Computed values

compound	space group	case	theory	remark	result	experiment
2H-silicon carbide	P6$_3$mc	(11$\bar{2}$0) face, slab thickness 9.2 Å, H-passivated	BLYP+D3	-	theoretical band gap 3.17 eV	bulk SiC (2H, P63mc): band gap = 3.3 eV (298 K, indirect, approximate)
Na$_2$SeO	P4/mmm	(110) face, 4.1-Å-thick slab	DFT-PBE	-	work function 3.99 eV	-
HgCd$_2$SeTe$_2$	P3m1	(11$\bar{2}$0) face, 6.8-Å-thick slab	DFT-PBEsol	-	electron affinity 4.20 eV	-
ordered Ta$_{0.5}$Nb$_{0.5}$N	Imm2	-	DFT-PBE	-	lattice constant a 2.956 Å; lattice constant b 5.782 Å; lattice constant c 5.119 Å	-
sodium ferrite	P4$_1$2$_1$2	neutral Li$_{i}$ defect, calculated in a cell of 32 atoms	DFT-r2SCAN	-	net spin moment of the cell 0.926 μB; largest spin moment on one atom 3.820 μB	-
sillimanite (Al$_2$SiO$_5$)	-	Y$_{Al}$ defect (6-fold site), 1-in-8 replacement	DFT-r2SCAN	-	lattice constant a 7.847 Å; lattice constant b 5.906 Å; lattice constant c 7.638 Å; mean distance from the doped site to its 6 nearest neighbours 2.181 Å; change in volume per atom 6.700 %	-
ordered Ta$_{0.75}$Nb$_{0.25}$	Fm$\bar{3}$m	-	DFT-PBEsol	-	lattice constant a 6.557 Å	-
WTiO$_5$	Pmm2	-	DFT-PBE	-	lattice constant a 3.759 Å; lattice constant b 7.414 Å; lattice constant c 6.136 Å; density 6.054 g/cm³; mean distance to the nearest neighbour 1.881 Å; mean distance from Ti to its 4 nearest neighbours 1.913 Å	-
L12 AuAg$_3$	Pm$\bar{3}$m	(111) face, 7.2-Å-thick slab	DFT-PBE	doubtful	density of states within about 0.2 eV of the Fermi level 0.497 states/eV per atom	-
ordered PtGe$_{0.5}$Si$_{0.5}$	Pmn2$_1$	-	PET-MAD-S 1.6 (machine-learned potential)	-	formation energy -0.57 eV per atom	-
AlInSc$_2$N$_4$	R$\bar{3}$m	neutral Sc$_{In}$ defect, 32-atom simulation cell, with respect to the elemental phases	DFT-PBE	doubtful: it includes the strain energy of another functional's geometry	formation energy -5.05 eV	-
ε-Cu3Sn	Pmmn	(100) surface, 6.4 Å film	DFT-PBEsol	-	mean distance to the nearest neighbour 2.602 Å; distance between the film's outermost nuclei 4.770 Å; shortest distance between two atoms 2.521 Å	-
Sc2In2AlGaN6	Cm	-	DFT-PBEsol	-	volume 13.4 Å³ per atom	-
ferroelectric lithium tantalate	R3c	-	HSE06@PBE	-	theoretical smallest direct gap 5.676 eV	smallest direct gap = 4.9 eV (298 K)
FeLiP	P4/nmm	neutral Fe$_{Li}$ defect, calculated in a cell of 24 atoms	DFT-PBE	-	density of states within about 0.4 eV of the Fermi level 0.612 states/eV per atom; spin polarisation near the Fermi level -31.95 %; net spin moment of the cell 4.354 μB; largest spin moment on one atom 2.827 μB	-
Al$_2$GeSiO$_7$	Cm	-	HSE06@PBE	-	theoretical smallest direct gap 5.590 eV	-
Pd$_4$Se$_3$O	I$\bar{4}$2m	-	MACE-MPA-0 (machine-learned potential)	-	transverse speed of sound in a polycrystal 1.387 km/s; elastic Debye temperature 175.3 K	-
rock-salt scandium mononitride	-	(001) face, 18.0-Å-thick slab	DFT-PBE	doubtful: it includes the strain energy of another functional's geometry	surface energy 1.23 J/m²	-
ordered NiGe$_{0.5}$Si$_{0.5}$	Pmn2$_1$	(100) face, 6.8-Å-thick slab	DFT-PBE	-	mean distance to the nearest neighbour 2.294 Å; distance between the film's outermost nuclei 5.174 Å; shortest distance between two atoms 2.243 Å	-
Nb$_2$TiN$_3$	Cmcm	-	PET-OMAD-S (machine-learned potential)	without LO-TO splitting	highest zone-center phonon frequency 696 cm⁻¹	-
Ge$_2$Si	I4/mmm	2D sheet, 2 ML	DFT-r2SCAN	-	theoretical band gap 0.00 eV	-
MoWP2Br2	-	sheet	DFT-PBE	doubtful: the cell and its end members may not have kept one structure	energy of mixing from MoPBr and WPBr as such sheets -3.559 meV/atom	-
ordered Ge$_{0.25}$Si$_{0.75}$	P2$_1$/m	(010) face, slab thickness 7.8 Å, H-passivated	TPSS	doubtful: it includes the strain energy of another functional's geometry	surface energy relative to the bulk and H2 molecules 0.120 J/m²	-
ordered ZnTe$_{0.25}$S$_{0.75}$	P$\bar{4}$3m	I$_{Te}$ defect, 1-in-4 replacement	PET-OMat-S (machine-learned potential)	-	substitution energy 0.63 eV	-
fergusonite lanthanum niobate	C2/c	Ba$_{La}$ defect, 1-in-4 replacement	DFT-r2SCAN	-	net spin moment of the cell 0.999 μB; largest spin moment on one atom 0.092 μB	-
Ta$_3$CN$_2$	Amm2	(010) face, 18.3-Å-thick slab	DFT-PBEsol	-	density of states within about 0.2 eV of the Fermi level 0.353 states/eV per atom	-
ferroelectric sodium nitrite	-	(110) face, 15.2-Å-thick slab	MACE-MPA-0 (machine-learned potential)	-	surface energy 0.19 J/m²	-
Ge$_5$HfN$_8$	Pm	C$_{N}$ defect (site 1 of 8), 1-in-16 replacement	HSE06@PBE	-	theoretical widest gap near the Fermi level 2.020 eV; theoretical gap between filled and empty levels 2.020 eV; net spin moment of the cell 1 μB; largest spin moment on one atom 0.252 μB	-
RhRu	R$\bar{3}$m	(11$\bar{2}$0) face, 4.0-Å-thick slab	DFT-PBE	-	surface energy 2.59 J/m²	-
Mo$_3$WS$_4$Te$_4$	Pm	-	PBE+D3(BJ)	doubtful: the average over energy may be far from the value at the Fermi level itself, and can even change the other way	density of states within about 0.4 eV of the Fermi level 0.354 states/eV per atom	-
Ru2GeSi	P21	-	DFT-HSE06	doubtful: the step to a band edge, which was taken from another method's bands, may not hold here	theoretical band gap 0.54 eV	RuSi0.5Ge0.5 (alloy, P213): band gap = 0.2 eV (electrical transport)
zinc tungstate	C2/c	2D sheet, 3 ML	DFT-PBE	-	theoretical band gap 3.17 eV	-